formula  space group  case  observed  method  remark  result
FeHO2  Cmcm, orthorhombic  started as Cmcm  -  PBEsol  -  theoretical band-gap energy 0.0 eV
lanthanum aluminum germanide  I41md, tetragonal  -  -  AM05  -  formation energy -0.7 eV/atom
F9O3V4  C2, monoclinic  -  -  PBE+U  -  a-axis lattice constant 9.444 Å; b lattice parameter 5.339 Å; lattice parameter c 9.245 Å; cell angle beta (conventional cell) 108.9 °
WCO4  F-43m  at 1.5 GPa  -  PBEsol  -  a-axis lattice constant 7.484 Å; ρ_calc 4.118 g/cc; mean nearest-neighbour (NN) spacing 1.455 Å; average C-site bond length (4 nearest neighbors) 1.372 Å
HfNbAlC  P-3m1  -  -  PBEsol  -  density of states within about 0.4 eV of the Fermi energy 0.343 states/eV per atom
Mo7Ti  C2/m, monoclinic  -2% uniaxial strain along [001]  -  r²SCAN  -  a-axis lattice constant 5.482 Å; b lattice parameter 8.991 Å; lattice parameter c 5.337 Å; ρ_calc 9.604 g/cc; mean nearest-neighbour (NN) spacing 2.661 Å; smallest first-neighbour distance of molybdenum 2.653 Å
Mg2SeTe3Zn2  Fmm2, orthorhombic  -1.5% uniaxial strain along [100]  -  HSE06@PBE  -  theoretical direct gap Eg,dir 2.264 eV
GeSi4  R3m, rhombohedral  -  -  GFN1-xTB (tight binding)  doubtful: the gap is so narrow that the bands may be inverted  effective mass of electrons 0.31 m₀
As2Ca2OSr2  Cmm2, orthorhombic  -2% biaxial strain in the (100) plane  -  r²SCAN  -  volume per atom 24 Å3/atom
AlGa5P6  P3m1, trigonal  -0.5% uniaxial strain along [1-100]  -  HSE06@PBE  -  theoretical band-gap energy 2.1 eV
HfSTe  -  ultrathin sheet, -1% biaxial strain in its plane  -  WC  -  theoretical band-gap energy 0.0 eV
SSe3Sn2  P2/m, monoclinic  +1.2% biaxial strain in the (001) plane  -  HSE06@PBE  -  theoretical band-gap energy 1.0 eV
cobaltous chloride  -  ultrathin sheet  -  WC  -  largest atomic spin magnetic moment 2.487 μB
manganous sulfide  P63/mmc, hexagonal  -  MnS (F-43m): volume 21.95 Å³/atom (diffraction)  PBEsol  -  volume per atom 14 Å3/atom
lanthanum yttriate  P-3m1, trigonal  +1% biaxial strain in the (10-10) plane  -  HSE06@PBE  -  theoretical band-gap energy 5.7 eV
lead(II) zirconate  Amm2, orthorhombic  -1.5% uniaxial strain along [010]  -  GLLB-SC  -  theoretical band-gap energy 4.8 eV
zirconium titanate  Cmmm, orthorhombic  -  -  rigid-ion Morse (force field)  -  wavenumber of the lowest-lying optical phonon at the Brillouin zone centre (negative if imaginary) 179.3 cm⁻¹
BaO6SrZr2  Amm2, orthorhombic  +1.5% shear strain between [010] and [001]  -  PBEsol  -  mean nearest-neighbour (NN) spacing 2.203 Å; smallest first-neighbour distance of zirconium 2.040 Å; maximum first-shell bond length around zirconium 2.154 Å
WC-type molybdenum mononitride  -  +1% uniaxial strain along [1-100]  -  LDA  -  density of states within about 0.2 eV of the Fermi energy 0.526 states/eV per atom; mean carrier speed at the Fermi energy 6.411 10⁵ m/s; energy relative to the unstrained structure 1.768 meV atom⁻¹; σ (uniaxial, tension positive) 5.567 GPa
Ga4AsSb3  Cm  at 0.5 GPa  -  LDA  -  volume per atom 26 Å3/atom
B2FeNi  Amm2, orthorhombic  +2% uniaxial strain along [010], other dimensions held  -  vdW-DF-C09  -  magnetization M 0.2 μB per atom
NiCuSn3  P3m1  -  -  PBE  -  volume per atom 21 Å3/atom
Zn4S3Te  Cm  at 4 GPa  -  HSE06@PBE  -  theoretical direct gap Eg,dir 1.865 eV
O6RbVW  Ima2, orthorhombic  -  -  PBE+U  -  formation energy -2.3 eV/atom